Simulation summary

formula & symmetry & functional & α$_{a}$ (300 K) [×10⁻⁶ K⁻¹] & axial thermal expansivity (1/b)(db/dT) at room temperature [×10⁻⁶ K⁻¹] & coefficient of thermal expansion (CTE) in the c direction at room temperature [×10⁻⁶ K⁻¹] & experiment \\
\hline
Li$_{4}$O$_{3}$H$_{3}$Br & P2$_{1}$/m & r²SCAN & 27.0 & 28.0 & 30.0 & - \\
dolomite-type SrSnB$_{2}$O$_{6}$ & R$\bar{3}$ & r²SCAN & 3.3 & 3.3 & 6.8 & - \\
CaHg2 & P6/mmm & r²SCAN & 17.0 & 17.0 & 51.0 & - \\
MnWO4 & P2/c & r2SCAN+U & 9.2 & 8.1 & 6.1 & linear thermal expansion coefficient = 7.7 10⁻⁶/K \\
niobium oxide (Nb$_{4}$O$_{5}$) & P4$_{2}$/nmc & r²SCAN & 5.5 & 5.5 & 5.5 & - \\
α-ditantalum carbide & - & r²SCAN & 4.4 & 4.4 & 4.3 & linear thermal expansion coefficient = 7.8 10⁻⁶/K \\
calcium scandium oxide & Pnma & r²SCAN & 12.9 & 8.9 & 8.4 & - \\
hexagonal close-packed titanium & - & r²SCAN & 9.1 & 9.1 & 3.5 & linear thermal expansion coefficient = 9.5 10⁻⁶/K (hexagonal, in the basal plane, 298 K), linear thermal expansion coefficient = 6.51 10⁻⁶/K (polycrystal, along c, 300 K, X-ray diffraction) \\
niobium gallium carbide MAX phase & P6$_{3}$/mmc & r²SCAN & 6.8 & 6.8 & 7.1 & - \\
2H delafossite CuYO$_{2}$ & - & r²SCAN & 3.6 & 3.6 & 0.3 & - \\
Nb2AlC MAX phase & P63/mmc & r²SCAN & 6.7 & 6.7 & 5.6 & linear thermal expansion coefficient = 8.8 10⁻⁶/K (powder, in the basal plane, 298 to 1073 K, high-temperature X-ray diffraction), linear thermal expansion coefficient = 6.8 10⁻⁶/K (211 MAX phase, along c, high-temperature diffraction) \\
RhIn$_{3}$ intermetallic & P4$_{2}$/mnm & r²SCAN & 10.5 & 10.5 & 8.0 & - \\
trirutile VTa$_{2}$O$_{6}$ & - & r2SCAN+U & 2.2 & 2.2 & 8.1 & - \\
delafossite silver aluminium oxide & R$\bar{3}$m & r²SCAN & 8.8 & 8.8 & 4.0 & - \\
beta-cobalt sulphate & - & r2SCAN+U & 2.2 & 26.0 & 8.9 & - \\
chalcopyrite zinc tin diphosphide & I$\bar{4}$2d & r²SCAN & 6.1 & 6.1 & 6.4 & - \\
strontium zincate & Pnma & r²SCAN & 8.3 & 11.2 & 14.5 & - \\
2H-CuFeO2 & P63/mmc & r2SCAN+U & 9.2 & 9.2 & -0.1 & - \\
yttrium orthoscandate & Ibca & r²SCAN & 7.3 & 8.2 & 7.5 & - \\
dibarium titanate & P2$_{1}$/c & r²SCAN & 3.8 & 11.8 & 26.0 & - \\
CaZn$_{5}$ intermetallic & P6/mmm & r²SCAN & 24.0 & 24.0 & 16.0 & - \\
Ca$_{2}$Bi intermetallic & I4/mmm & r2SCAN+rVV10 & 19.2 & 19.2 & 13.4 & - \\
calcium vanadium oxide (CaV$_{2}$O$_{5}$) & Pmmn & r2SCAN+U & 12.7 & 3.2 & 13.6 & - \\
strontium palladium silicide (SrPd$_{2}$Si$_{2}$) & I4/mmm & r²SCAN & 19.6 & 19.6 & 1.6 & - \\
strontium metavanadate & Pnma & r²SCAN & 6.7 & 9.3 & 17.7 & - \\
gamma-indium(II) selenide & - & r2SCAN+rVV10 & 8.5 & 8.5 & 13.4 & InSe (phase not stated): linear thermal expansion coefficient = 16 10⁻⁶/K (in the basal plane, 300 K), linear thermal expansion coefficient = 12.4 10⁻⁶/K (along c, 300 K) \\
scandium sulfide (Sc$_{3}$S) & Cmcm & r²SCAN & 8.9 & 9.4 & 18.7 & - \\
CdIn2SnAs4 & I-42m & r2SCAN+rVV10 & 5.0 & 5.0 & 4.8 & - \\
lithium tantalum niobium oxide (Li$_{8}$TaNb$_{7}$O$_{24}$) & R3 & r²SCAN & 16.0 & 16.0 & 3.8 & - \\
BT2 & C2 & r²SCAN & 8.0 & 2.5 & 18.8 & - \\
1T-hafnium(IV) sulfide & P$\bar{3}$m1 & r2SCAN+rVV10 & 8.8 & 8.8 & 18.8 & - \\
Y9In3N2 & P-3m1 & r²SCAN & 11.6 & 11.6 & 11.5 & - \\